| crystal | space group | case | theory | remark | result | measured |
|---|---|---|---|---|---|---|
| Cu2Al3 | Immm, orthorhombic | [100] axis strained uniaxially by +1.6% | DFT-PBEsol | - | a-axis length 2.775 Å; lattice parameter b 3.619 Å; cell parameter along the c axis 13.80 Å; D_calc 4.985 g/cm3; avg. NN distance r_NN 2.633 Å; shortest center-to-vertex distance in the Al coordination polyhedron 2.623 Å | - |
| ordered Hf0.25Zr0.5Ti0.25O2 | Pmm2, orthorhombic | - | DFT-PBE | - | calculated band gap E_g 2.35 eV | - |
| Si2CGe | P-4m2 | +1% biaxial strain in the (001) plane | GFN1-xTB (tight binding) | without LO-TO splitting | highest-frequency Γ mode without LO–TO splitting 479 cm⁻¹ | - |
| BC8 silicon | - | - | vdW-DF2 | - | calculated band gap E_g 0.00 eV | band gap 0.03 eV (BC8, direct) |
| corderoite (Hg3S2Cl2) | I2_13, cubic | pressure: 4 GPa | DFT-PBE | - | lowest q = 0 optical phonon frequency ν_opt (minus sign if imaginary) 28.82 cm⁻¹ | - |
| bismuth telluride | R-3m, rhombohedral | biaxial ε_∥ = +2.4%, (0001) plane | PBE+D3(BJ) | - | V/N 34.3 Å^3/atom | unstrained Bi2Te3 (R-3m): volume 33.95 Å³/atom (diffraction) |
| CrFeO3 | R-3, rhombohedral | - | PBE+U | - | largest local spin magnetic moment μ_spin 4.260 μB | - |
| ordered TiGe0.5Si1.5 | C2, monoclinic | - | DFT (LDA) | - | calculated band gap E_g 0.00 eV | - |
| ordered Si0.5Ge0.5 | I-4m2, tetragonal | - | DFT (r2SCAN) | - | calculated minimum direct band gap 0.765 eV | - |
| Ba3CdSn4O12 | Pmm2, orthorhombic | - | DFT-PBE | - | calculated band gap E_g 1.13 eV | - |
| GdHgPb | P63/mmc | - | DFT-PBEsol | - | magnetization M 2.44 μ_B/atom | - |
| YScInN3 | P-3m1, trigonal | biaxial ε_∥ = +2%, (0001) plane | DFT-PBE | - | perpendicular strain ε_⊥ along the (0001) normal -0.982 % | - |
| rutile-type ZrO2 | P42/mnm | - | DFT-PBE | doubtful: it includes the strain energy of another functional's geometry | relative energy vs. the P42/nmc polymorph 7.17 meV atom⁻¹ | - |
| ordered MoSe1.5S0.5 | - | 2D sheet | HSE03 | - | calculated band gap E_g 1.78 eV | - |
| copper gallium oxide | Cmc2_1, orthorhombic | biaxial ε_∥ = +3%, (010) plane | rev-vdW-DF2 | - | density of states within about 0.2 eV of the Fermi energy 0.259 states/eV per atom; strain energy 5.137 meV atom⁻¹; average in-plane stress (tensile positive) 1.946 GPa | - |
| Li2CdSiTe4 | I-4, tetragonal | - | DFT-PBE | without LO-TO splitting | highest-frequency Γ mode without LO–TO splitting 341 cm⁻¹ | - |
| InAlO3 | R3c, rhombohedral | - | DFT-PBEsol | - | hole effective mass m_h* harmonically averaged over directions 2.713 m0; G_VRH 101.3 GPa; Young's modulus (Voigt–Reuss–Hill average) 256.2 GPa; elastic stiffness coefficient c11 375.1 GPa; elastic stiffness coefficient c12 155.4 GPa | - |
| beta-GaAlO3 | - | - | DFT-PBEsol | - | hole effective mass m_h* harmonically averaged over directions 4.180 m0 | - |
| silicon carbide | P3m1, trigonal | biaxial ε_∥ = +2.4%, (10-10) plane | GLLB-SC | - | calculated band gap E_g 2.60 eV | unstrained SiC (α (mainly 6H), P63mc): band gap 2.86 eV (298 K) |
| ordered Ga0.5Al1.5O3 | R3, rhombohedral | biaxial ε_∥ = -2.4%, (0001) plane | DFT (r2SCAN) | - | calculated minimum direct band gap 5.740 eV | Ga0.5Al1.5O3 (alloy, R-3c): band gap 7.88 eV (film, XPS energy-loss onset) |
| LaRu3SiSb | P-6m2, hexagonal | - | DFT-PBEsol | - | formation energy from the elements -0.43 eV/atom | - |
| ordered In0.75Ga0.25Sb | Pmm2, orthorhombic | - | MACE-MPA-0 (machine-learned potential) | without LO-TO splitting | highest-frequency Γ mode without LO–TO splitting 191 cm⁻¹ | - |
| MoCo3 | Pm-3m, cubic | in the NbCo3 lattice | DFT-PBEsol | - | elastic stiffness coefficient c12 171.2 GPa; elastic stiffness coefficient c44 170.7 GPa; largest local spin magnetic moment μ_spin 0.264 μB; VRH Poisson's ratio 0.256; polycrystalline longitudinal sound velocity 6.606 km s⁻¹; transverse sound velocity v_t of the polycrystalline aggregate 3.783 km s⁻¹ | - |
| PtSiCSn | P3m1 | - | MACE-MPA-0 (machine-learned potential) | - | G_VRH 21.84 GPa; Young's modulus (Voigt–Reuss–Hill average) 61.27 GPa; elastic stiffness coefficient c11 113.4 GPa; elastic stiffness coefficient c12 72.54 GPa; elastic stiffness coefficient c13 97.18 GPa; elastic stiffness coefficient c33 286.6 GPa | - |
| HfTi3NbN5 | R3m | -0.5% biaxial strain in the (0001) plane | DFT (r2SCAN) | - | calculated band gap E_g 0.00 eV | - |
| HgZnAsBr | R3m, rhombohedral | in the CdZnAsBr lattice | DFT (LDA) | - | calculated band gap E_g 0.00 eV | - |
| ordered Ga0.6In0.4P0.2As0.8 | R3m, rhombohedral | - | DFT-PBE | - | calculated band gap E_g 0.00 eV | - |
| CuAlAsI | - | 2D sheet | DFT-PBE | doubtful | E_vac − E_F 4.16 eV | - |
| FePtPdNi | Pmmm, orthorhombic | - | optB86b-vdW | - | density of states within about 0.2 eV of the Fermi energy 0.922 states/eV per atom; mean Fermi velocity ⟨v_F⟩ 2.851 10⁵ m/s; spin polarization ratio near the Fermi energy -59.61 %; largest local spin magnetic moment μ_spin 3.153 μB | - |
| Mo2Fe | Fmmm, orthorhombic | [001] axis strained by +3%, remaining dimensions unchanged | EAM (force field) | - | strain energy 12.41 meV atom⁻¹; uniaxial stress σ (positive in tension) 8.966 GPa | - |
| KB2C6 | Amm2 | +1.5% uniaxial strain along [010] | PBE+D3 | - | density of states within about 0.2 eV of the Fermi energy 0.223 states/eV per atom | - |
| PbZn3SeSTe2 | Cm, monoclinic | - | DFT-PBE | - | transverse sound velocity v_t of the polycrystalline aggregate 1.545 km s⁻¹; θ_D from the mean sound velocity 169.4 K | - |